According to GGA-PBE, Ti2Al3C4 (space group P6_3/mmc) has a formation energy of -0.45 eV per atom.
According to GGA-PBEsol, ScLuTa2O8 (space group P2) has an electron effective mass of 1.87 electron masses.
At the DFT-LDA level, alpha-tin(II) oxide (+0.8% uniaxial strain along [001]) shows a density of states within about 0.2 eV of the Fermi level of 0.060 states/eV per atom, an energy relative to the unstrained cell of 0.054 meV/atom and a uniaxial stress, positive in tension of 0.362 GPa.
According to GGA-PBE, LiAlO2 (space group P41212) (-0.5% biaxial strain in the (001) plane) has a computed band gap of 4.82 eV.
According to rev-vdW-DF2, ordered Hf0.5Zr0.5O2 (space group Pc) has a computed smallest direct gap of 4.102 eV.
According to rSCAN, ordered RuSn0.25Si0.75 (space group R3) has a volume of 14.2 Å³ per atom.
According to MACE-MPA-0 (machine-learned potential), RuNi3Ge2Si2 (space group Pm) has a bulk modulus of 152 GPa.
According to r2SCAN meta-GGA, cubic perovskite silver tantalate has a volume of 12.4 Å³ per atom. Measurements on AgTaO3 (R3c) find a volume of 12.10 Å³/atom (diffraction).
At the PBE+D3(BJ) level, In4TeSeS2 (space group P3m1) shows a bulk modulus of 27 GPa.
According to MACE-MPA-0 (machine-learned potential), Cu2InAlO4 (space group P-3m1) has a shear modulus (Hill average) of 42.73 GPa, a Young's modulus (Hill average) of 115.5 GPa, an elastic constant C11 of 172.8 GPa, an elastic constant C12 of 81.48 GPa, an elastic constant C13 of 87.91 GPa and an elastic constant C33 of 378.4 GPa.
According to r2SCAN meta-GGA, BiAlO3 (space group R3m) (+3% biaxial strain in the (0001) plane, other dimensions held) has a computed band gap of 3.11 eV.
At the PBE+U level, SrMnGe2O7 (space group Cmcm) shows a volume of 14.3 Å³ per atom.
According to r2SCAN meta-GGA, GeSi3C4 (space group P3m1) (-1.5% biaxial strain in the (0001) plane) has a computed smallest direct gap of 3.747 eV.
At the GGA-PBE level, TiVO4 (space group I-4m2) (+3.6% uniaxial strain along [001], other dimensions held) shows a density of states within about 0.2 eV of the Fermi level of 0.580 states/eV per atom, a spin polarisation near the Fermi level of 98.36 %, a largest spin moment on one atom of 0.812 μB and a uniaxial stress, positive in tension of 5.993 GPa.
According to GGA-PBEsol, Ag4SrCS (space group P-6m2) has a volume of 20.3 Å³ per atom.
At the GGA-PBEsol level, Co7Cu3 (space group Amm2) (-2% uniaxial strain along [010]) shows a longest distance from Co to its first shell of neighbours of 2.566 Å and a mean transverse strain of 0.593 %.
According to PET-OMat-S (machine-learned potential), Zn3HgSTe3 (space group Pmm2) has a shear modulus (Hill average) of 19.98 GPa and a Young's modulus (Hill average) of 52.04 GPa.
At the HSEsol level, a two-dimensional crystal of titanium disulphide (on the lattice of TiSe2) shows an ionization energy of 6.41 eV.
At the HSE06@PBE level, TlAlZr2O6 (space group Amm2) (on the lattice of TlGaZr2O6) shows a computed band gap of 3.60 eV.
At the PET-OMat-S (machine-learned potential) level, α-elemental tin (space group Fd-3m) (-0.75% biaxial strain in the (001) plane) shows an energy relative to the unstrained cell of 0.695 meV/atom and a mean in-plane stress, positive in tension of -0.388 GPa.
According to r2SCAN meta-GGA, BaSr2Cl6 (space group P-6) (-4.5% biaxial strain in the (0001) plane) has a strain normal to the (0001) plane of 4.600 %.
According to HSE06 hybrid DFT, a two-dimensional crystal of GeBi2Te4 (+3% biaxial strain in its plane) (remark: doubtful) has an ionization energy of 5.76 eV.
According to PET-OMAD-S (machine-learned potential), SrGaSnH (space group P3m1) has a volume of 21.2 Å³ per atom. Experimentally, SrGaSnH (P3m1) has a volume of 22.59 Å³/atom (diffraction).
According to GGA-PBE, a sheet of As2Sb2S3Te3 has a computed smallest direct gap of 0.336 eV.